Simulation summary

| crystal | symmetry | case | theory | remark | result | experiment |
|---|---|---|---|---|---|---|
| Mg2ScMoO6 | C2/m | - | PBEsol+DMFT | - | largest lasting moment of a d shell in the paramagnet 0.864 μB; largest instantaneous moment of a d shell 1.635 μB | - |
| monoclinic C₂₄H₂₈N₂O₄ | C2/c, No. 15 | - | PET-OMAD-S+D3(BJ) (machine-learned potential) | - | volume 8.7 Å³ per atom | volume = 9.47 Å³/atom (173 K, diffraction) |
| NaInSe2 | I-42d | - | TM | doubtful: it relaxed to a cell whose proportions differ from the given one's by over 8% | volume 28.9 Å³ per atom | NaInSe2 (R-3m): volume = 23.79 Å³/atom (diffraction) |
| triclinic C₆H₆N₄O₂ | P1̄, No. 2 | under biaxial strain of -1.5% in the (001) plane | rVV10 | - | energy relative to the unstrained cell 0.405 meV/atom; mean in-plane stress, positive in tension -0.484 GPa | - |
| tetragonal MnFePtNi₉ | P4mm, No. 99 | biaxially strained by -3.6% in the (001) plane, cell otherwise fixed | GGA-PBEsol | - | density of states within about 0.4 eV of the Fermi level 1.205 states/eV per atom; spin polarisation near the Fermi level -17.42 %; largest spin moment on one atom 2.881 μB; energy relative to the unstrained cell 47.45 meV/atom; mean in-plane stress, positive in tension -21.04 GPa | - |
| monoclinic Fe₂Pt₂Pd₅ | C2/m, No. 12 | opposite spins on successive (110) layers | r²SCAN | doubtful: it includes the strain energy of another functional's geometry | energy relative to the ferromagnetic start 168.9 meV per Fe atom | - |
| monoclinic ordered PbS₀.₅Te₀.₅ | C2/m, No. 12 | - | SevenNet-l3i5 (machine-learned potential) | - | elastic Debye temperature 171.8 K | - |
| tetragonal MnCo₂PtNi₄ | P4/mmm, No. 123 | - | OFR2 | - | density of states within about 0.2 eV of the Fermi level 0.949 states/eV per atom; spin polarisation near the Fermi level -38.20 %; largest spin moment on one atom 3.254 μB | - |
| orthorhombic RbHg₂ScTe₄ | I222, No. 23 | - | vdW-DF-cx | doubtful: it includes the strain energy of another functional's geometry | formation energy -0.59 eV per atom | - |
| C6H2F4O2 | P21/c | +1% biaxial strain in the (010) plane | HSE06+D3(BJ) | - | computed smallest direct gap 4.338 eV; energy relative to the unstrained cell 0.212 meV/atom; mean in-plane stress, positive in tension 0.304 GPa | - |
| cubic gadolinium stannate | Fd3̄m, No. 227 | - | GGA-PBEsol | - | volume 13.0 Å³ per atom | - |
| monoclinic ordered InCuHfSe₂.₅S₀.₅ | Pm, No. 6 | under uniaxial strain of +3% in the [100] direction, other dimensions fixed | HSE | - | computed smallest direct gap 1.073 eV | - |
| cubic La₃Au₃Sb₄ | I4̄3d, No. 220 | - | GGA-PBEsol | - | hole mass (harmonic mean over directions) 0.531 m_e | - |
| Cd2ZnGe2O7 | P-421m | - | MACE-MPA-0 (machine-learned potential) | - | lowest optical phonon at the zone centre (negative if imaginary) -43.67 cm⁻¹ | - |
| hexagonal Mg₆Se₅S | P6̄2m, No. 189 | - | MACE-MPA-0 (machine-learned potential) | without LO-TO splitting | highest zone-center phonon 337 cm⁻¹ | - |
| orthorhombic NaNbF₃ | Imma, No. 74 | - | DFT-LDA | doubtful: the cells may be in different spin or electronic states, so their differences needn't come from the stated change | computed band gap 0.00 eV | - |
| orthorhombic In₃Se₂S | Immm, No. 71 | - | optB88-vdW | - | density of states within about 0.2 eV of the Fermi level 0.444 states/eV per atom | - |
| tetragonal CClSb | I4mm, No. 107 | P = 1.5 GPa | rVV10 | - | volume 29.5 Å³ per atom | - |
| V5Pt7 | C2/m | - | GGA-PBEsol | - | density of states within about 0.4 eV of the Fermi level 0.880 states/eV per atom | - |
| tetragonal Ta₂Ir₂Zn | P4/mbm, No. 127 | - | GGA-PBEsol | - | computed band gap 0.00 eV | - |
| hexagonal RbBeSb | P6₃/mmc, No. 194 | - | HSE | - | density 4.021 g/cm³; mean distance to the nearest neighbour 2.886 Å; lattice constant a 4.226 Å; lattice constant c 11.55 Å; mean distance from the Sb site to its 3 nearest neighbours 2.440 Å | - |
| tetragonal sodium lanthanum titanate | P4/mmm, No. 123 | - | mBJ | - | electron effective mass 0.88 electron masses | - |
| orthorhombic ordered Mg₀.₅Zn₀.₅GaAlO₄ | Imm2, No. 44 | under biaxial strain of -0.5% in the (001) plane | GGA-PBEsol | - | median energy of the optical transitions 10.63 eV; energy relative to the unstrained cell 0.534 meV/atom; mean in-plane stress, positive in tension -1.255 GPa | - |
| coesite (silica) | - | - | HSE | - | computed band gap 7.69 eV | SiO2 (amorphous, fused silica): band gap = 9.0 eV (298 K) |